formula & space group & case & functional & remark & energy of formation [eV per atom] & lab value \\
\hline
AgAl & #141 & - & PET-OMat-S (machine-learned potential) & - & -0.03 & - \\
Hf2S2SeTe & Pm & sheet, 1 layer & r²SCAN & doubtful: it includes the strain energy of another functional's geometry & -1.53 & - \\
PbSnSTe & #59 & - & GGA-PBEsol & - & -0.43 & - \\
ScBN2 & Pmn21 & - & GGA-PBEsol & - & -1.34 & - \\
MoW2O9 & Cmmm & - & r²SCAN & - & -2.16 & - \\
HfTi4N5 & I4/m & - & GGA-PBE & - & -1.73 & - \\
TaWO$_4$ & #65 & - & GGA-PBE & - & -2.16 & - \\
Bi2TeSSe & Pm & - & MACE-MPA-0+D3(BJ) (machine-learned potential) & - & -0.36 & - \\
TiWRh2 & P4/mmm & - & GGA-PBE & - & -0.40 & - \\
SnGe$_2$SiO$_8$ & #59 & - & GGA-PBEsol & - & -1.94 & - \\
ZrWC$_2$ & #187 & - & r²SCAN & doubtful: it includes the strain energy of another functional's geometry & -0.18 & - \\
MgZn$_3$SnSiO$_8$ & #160 & - & r²SCAN & - & -2.08 & - \\
TiTaAl$_4$ & #38 & - & GGA-PBEsol & - & -0.34 & - \\
ScZrCu$_2$ & #123 & - & GGA-PBE & doubtful: it includes the strain energy of another functional's geometry & -0.19 & - \\
Pt$_2$S$_2$SeTe & #6 & - & r²SCAN & doubtful: it includes the strain energy of another functional's geometry & -0.38 & - \\
LaAlNb$_2$O$_8$ & #8 & - & r²SCAN & - & -3.09 & - \\
ordered Na$_{0.75}$Li$_{0.25}$S & #187 & - & vdW-DF & doubtful: it includes the strain energy of another functional's geometry & -1.08 & - \\
Au$_3$PS$_3$ & #161 & - & GGA-PBEsol & - & -0.05 & - \\
ordered Mg$_{0.75}$Zn$_{0.25}$O & #221 & - & GGA-PBEsol & - & -2.51 & - \\
Ga6Al2AsP5Sb2 & Pm & - & GGA-PBE & - & -0.33 & - \\
LaY$_2$BiSe$_4$ & #123 & - & PET-OMat-S (machine-learned potential) & - & -1.33 & - \\
hexagonal BaTiS$_3$ & #194 & - & GGA-PBE & - & -1.67 & - \\
Hf2ZrSn3N8 & C2/m & - & GGA-PBE & - & -0.63 & - \\
Ga$_3$TeSe$_2$ & #8 & two-dimensional (2D) nanosheet, 1 ML & PET-MAD-S 1.6+D3(BJ) (machine-learned potential) & - & -0.54 & - \\
NiAs-type CrSb & - & - & PET-OMat-S (machine-learned potential) & - & 0.11 & formation enthalpy = -5.999 kJ/mol (powder, 298 K, high-temperature direct synthesis calorimetry) \\
ordered PtGe$_{0.5}$Si$_{0.5}$ & #26 & - & PET-OMAD-S (machine-learned potential) & - & -0.61 & - \\
AlB$_5$O & #12 & - & r²SCAN & - & -0.57 & - \\
IrPd$_2$NiGe$_2$ & #115 & - & DFT-LDA & doubtful: it includes the strain energy of another functional's geometry & -0.33 & - \\
NiV$_2$O$_6$ & #12 & two-dimensional (2D) nanosheet, 1 ML & DFT-LDA & doubtful: it includes the strain energy of another functional's geometry & -2.12 & - \\
LaYGeI$_2$ & #10 & - & PBE+D3(BJ) & - & -1.45 & - \\
Pb$_2$ZrTiO$_6$ & #99 & - & GGA-PBE & - & -2.39 & - \\
TaWS4 & P-3m1 & - & r²SCAN+D3(BJ) & - & -1.10 & - \\